DFT results

We ran HSE06+D3 on Ga2ZnSiSb4 (space group P2221) and found that its formation energy is -0.07 eV/atom. We ran DFT-r2SCAN on 9R-RuBaO3 (space group R-3m) (remark: the magnetic order is undecided) and found that its highest magnetic moment on any atom is 0.87 μ_B, its spontaneous magnetization is 0.11 T and its absolute value of the spin polarization at EF is 93 %. Experiment gives RuBaO3 (3C cubic perovskite, Pm-3m) a saturation moment per atom of 0.16 μB.